Computed values

Compound	Symmetry	Case	Theory	Remark	Result	measured
Ti3Hf2C2N3	Imm2	-	r2SCAN	-	largest Hf–ligand distance in the first coordination shell 2.313 Å	-
CoPtNi2	C2/m	-	PBEsol	-	E_form -0.03 eV/atom	-
Mg6CuSb	Amm2	-	PET-OMat-S (machine-learned potential)	-	V/N 21.6 Å³/atom	-
CuZn3O4	P3m1	-	PBEsol	-	E_form -1.21 eV/atom	-
Ca2SnZrO6	Fm-3m	-	MACE-MPA-0 (machine-learned potential)	-	lowest ω_opt(Γ) (< 0 if imaginary) -229.6 cm⁻¹	-
TaWAl6	P4/mmm	-	PET-MAD-S 1.6 (machine-learned potential)	-	elastic stiffness c44 96.00 GPa; VRH Poisson's ratio 0.231; polycrystalline longitudinal sound velocity 5.976 km/s; polycrystalline transverse sound velocity 3.534 km/s; Debye temperature (elastic) 470.5 K	-
InVO3	Pnma	-	PBEsol	-	net magnetization 0.39 μB per atom	-
SnSi4C	P3m1	-	LDA	doubtful: it includes the strain energy of another functional's geometry	E_form 0.49 eV/atom	-
WMoSe6	Pmma	pressurized to 2 GPa	optB88-vdW	-	V/N 31.7 Å³/atom	-
ZrOHCl	Pmm2	-0.8% equibiaxial strain in (001)	CHGNet 0.3.0 (machine-learned potential)	doubtful: it relaxed to a cell whose proportions differ from the given one's by over 8%	E_strained − E_unstrained 0.077 meV per atom; average in-plane normal stress (+ tensile, − compressive) -0.758 GPa	-
zinc-blende GaN	-	+1% equibiaxial strain in (110)	PET-OMAD-S (machine-learned potential)	-	V/N 11.5 Å³/atom	unstrained GaN (P63mc): volume 11.52 Å³/atom (diffraction)
SnGe7Se8	Cm	-	rVV10	-	V/N 25.5 Å³/atom	-
MgCd2ZnSe4	Amm2	-3.6% axial strain in the [100] direction	PBEsol	-	a 4.044 Å; lattice parameter b 8.411 Å; cell parameter along the c axis 12.15 Å; calculated density 5.068 g/cm3; mean nearest-neighbour distance 2.514 Å; shortest Cd–X distance (X in the first shell) 2.606 Å	-
vacancy-ordered double perovskite K2SnBr6	Fm-3m	+1.6% equibiaxial strain in (001)	PBEsol	-	electron effective mass 0.29 mₑ	-
Bi2ScFeO6	R3	+3% equibiaxial strain in (11-20)	PBEsol	-	V/N 13.4 Å³/atom	-
In4AlAs5	R3m	-	PBE	-	E_form -0.27 eV/atom	-
Ag3Pd3Sn2	Pmm2	with the lattice vectors of Ag3Cu3Sn2	LDA (VWN)	-	average DOS within approximately ±0.2 eV of the Fermi level 0.395 states/eV per atom	-
Al4NPAs2	R3m	-	PBEsol	-	E_form -0.44 eV/atom	-
Pb4FeRuTa2O12	I4/mmm	-	PBE+U	-	net magnetization 0.30 μB per atom	-
PbSnCdS3	I4mm	-	PET-OMAD-S (machine-learned potential)	without LO-TO splitting	highest Γ-point phonon frequency 260 cm⁻¹	-
cubic double perovskite Sr2GaSbO6	-	+2% equibiaxial strain in (110)	HSE06@PBE	-	theoretical Eg 2.40 eV	unstrained Sr2GaSbO6 (B-site ordered tetragonal double perovskite, I4/m): band gap 3.83 eV (powder, 300 K, diffuse reflectance)
NaHP2O6	R32	-	PBEsol	-	electron effective mass 0.30 mₑ	-
Pb2HfTiO6	R3m	-	PBEsol	doubtful	electron effective mass 1.14 mₑ	-
CuSe	P4/nmm	-	optB88-vdW	-	theoretical Eg 0.00 eV	-
SnPS3	Pc	-	r2SCAN	doubtful: it includes the strain energy of another functional's geometry	E_form -0.44 eV/atom	-
CrFeB	Fmmm	-	PET-OMat-S (machine-learned potential)	-	Voigt–Reuss–Hill shear modulus 150.8 GPa; Hill-averaged Young's modulus 369.1 GPa; ω_max(Γ) of the simulation cell 627.5 cm⁻¹	-
BaSrHf2O6	P4/mmm	P4/mmm ordering, 33% unlike pairs	MACE-MPA-0 (machine-learned potential)	-	V/N 14.5 Å³/atom	-
HfZrO4	Cmmm	-	r2SCAN	-	a 6.842 Å; lattice parameter b 6.858 Å; cell parameter along the c axis 3.233 Å; calculated density 7.306 g/cm3; mean nearest-neighbour distance 2.085 Å	-
Sc3AlO6	R3	-	MACE-MPA-0 (machine-learned potential)	-	elastic stiffness c44 90.77 GPa; VRH Poisson's ratio 0.284; polycrystalline longitudinal sound velocity 8.768 km/s; polycrystalline transverse sound velocity 4.817 km/s; Debye temperature (elastic) 717.5 K	-
Al4PAs2Sb	P3m1	-	revPBE+SOC	-	harmonic mean of the directional hole effective masses 0.255 mₑ	-
Ir3Al	P-3m1	-	r2SCAN	-	theoretical Eg 0.00 eV	-
Cs2O	R-3m	-3% equibiaxial strain in (0001)	PET-OMat-S (machine-learned potential)	-	E_strained − E_unstrained 5.366 meV per atom; average in-plane normal stress (+ tensile, − compressive) -0.765 GPa	-